First-principles data

CsRbH2S2 (Pm)
functional: hybrid DFT (HSE06)
remark: doubtful
hole effective mass (harmonic mean over directions): 1.187 m_e

ZrSi₅N₈ (F4̄3m)
functional: DFT-PBEsol
volume: 9.2 A^3/atom

In₃VO₄Cl₄ (Fmm2)
functional: rev-vdW-DF2+U
calculated VBM–CBM gap: 2.15 eV

Al₂AgNiRu (I4mm)
functional: DFT-PBEsol
resistivity ρ at 300 K: 9.8 μΩ-cm

TiLu₂MgO₆ (R3̄)
functional: DFT-PBEsol
remark: doubtful
electron band mass: 2.13 m_e

Au5Li (P4/mmm)
functional: WC
remark: doubtful
density of states N(E) averaged over approximately E_F ± 0.2 eV: 0.249 states/eV per atom

Zn₃AuCdRh (I4/mmm)
functional: SOGGA
density of states N(E) averaged over approximately E_F ± 0.4 eV: 0.285 states/eV per atom
alloy formation enthalpy from the P4/mmm parent compounds RhAu₂Zn₃ and RhCd₂Zn₃: -20.30 meV/atom

B2Al4P5As (P3m1)
functional: r2SCANh
volume: 17.8 A^3/atom

Sn7Si (R3m), -0.75% biaxial strain in the (11-20) plane
functional: PET-OMAD-S (machine-learned potential)
energy relative to the unstrained structure: 0.884 meV/atom
mean in-plane stress σ_∥ (positive = tensile): -0.577 GPa

Be₂RaAs₂ (I4/mmm)
functional: DFT (r2SCAN)
volume: 20.7 A^3/atom

PtMn₂Ge (P4/mmm), -3.6% uniaxial strain along [100]
functional: HSE12
density of states N(E) averaged over approximately E_F ± 0.2 eV: 0.282 states/eV per atom
spin polarization around the Fermi energy: -4.80 %
maximum site-projected spin moment: 4.406 μB
energy relative to the unstrained structure: 6.623 meV/atom
uniaxial stress σ (positive in tension): -3.693 GPa

TiNBr (R3̄m)
functional: r2SCAN+D3(BJ)
volume: 16.1 A^3/atom
measured: TiNBr (Pmmn): volume = 18.26 Å³/atom (diffraction)

ZnCa₂O₃ (C2/m)
functional: hybrid DFT (HSE06)
volume: 12.4 A^3/atom

ordered Ga₀.₂Al₀.₈P (I4̄m2)
functional: HLE16
calculated VBM–CBM gap: 2.77 eV

Ca3STe2 (P-3m1)
functional: DFT (r2SCAN)
volume: 29.2 A^3/atom

half-Heusler TiCoSb (F-43m), -2% uniaxial strain along [110]
functional: PET-OMAD-S (machine-learned potential)
volume: 16.3 A^3/atom

ordered In₀.₂₅Ga₀.₇₅P₀.₅Sb₀.₅ (P4̄m2), -2% biaxial strain in the (001) plane
functional: PET-MAD-S 1.6 (machine-learned potential)
energy relative to the unstrained structure: 5.948 meV/atom
mean in-plane stress σ_∥ (positive = tensile): -1.886 GPa

MoTa₂V₃C₆ (P4mm)
functional: DFT (r2SCAN)
heat of formation: -0.50 eV/atom

MgPbS₂ (C2/m)
functional: HLE16
remark: doubtful
electron band mass: 0.43 m_e

AgAuCuSbSe4 (I-4)
functional: DFT-PBEsol
heat of formation: -0.04 eV/atom

β-TaNO, +1.6% biaxial strain in the (010) plane, other dimensions held
functional: PBE0+SOC
calculated VBM–CBM gap: 3.87 eV
measured: unstrained TaNO (P21/c): band gap = 2.5 eV (approximate value)

LaBr2 (R3m), +1.2% biaxial strain in the (0001) plane
functional: r2SCAN+D3(BJ)
volume: 34.3 A^3/atom
measured: unstrained LaBr2 (P63/mmc): volume = 33.71 Å³/atom (diffraction)

VPbO2 (R-3m), +2% uniaxial strain along [11-20], other dimensions held
functional: optB88-vdW
density of states N(E) averaged over approximately E_F ± 0.2 eV: 0.935 states/eV per atom
Fermi-surface average of v_F: 2.212 10⁵ m/s
spin polarization around the Fermi energy: 90.46 %
maximum site-projected spin moment: 1.684 μB

In₂Zn₅S₈ (I4̄m2)
functional: MS0
calculated VBM–CBM gap: 2.11 eV
measured: In2Zn5S8 (hexagonal): band gap = 2.84 eV

ordered LaZn₀.₅Cd₀.₅ (Pmm2)
functional: DFT-PBEsol
density of states N(E) averaged over approximately E_F ± 0.2 eV: 0.897 states/eV per atom
Fermi-surface average of v_F: 3.055 10⁵ m/s
arithmetic mean of the Voigt and Reuss shear moduli: 21.04 GPa
aggregate Young's modulus Y (VRH): 52.83 GPa
isotropically averaged Drude plasma energy: 3.953 eV
direction-averaged resistivity scaling figure of merit (ρ_0λ): 14.76 10⁻¹⁶ Ω m²

33R-SiC, +1.5% biaxial strain in the (0001) plane
functional: MEAM (force field)
energy relative to the unstrained structure: 8.412 meV/atom
mean in-plane stress σ_∥ (positive = tensile): 8.507 GPa

C54-TiSi₂, +1.6% biaxial strain in the (100) plane, other dimensions held
functional: DFT (LDA)
calculated VBM–CBM gap: 0.00 eV
measured: unstrained TiSi2 (Fddd): band gap = 0 eV (a metal, no gap)

CaAu₂GeSe₂Te₂ (C2)
functional: DFT-PBEsol
lowest optical phonon frequency at Γ (imaginary shown as negative): 24.86 cm⁻¹

Ga₂InBSb₄ (Pm)
functional: DFT (r2SCAN)
lowest optical phonon frequency at Γ (imaginary shown as negative): 34.94 cm⁻¹

AgCoBa₂N (P4/mmm)
functional: HISS
calculated VBM–CBM gap: 0.00 eV

ZnPdRhLi (F4̄3m)
functional: DFT-PBEsol
bulk modulus B: 143 GPa

Y₄S₂TeSeH₄ (C2/m)
functional: DFT-PBEsol
remark: without LO-TO splitting
top zone-centre optical mode: 1200 cm⁻¹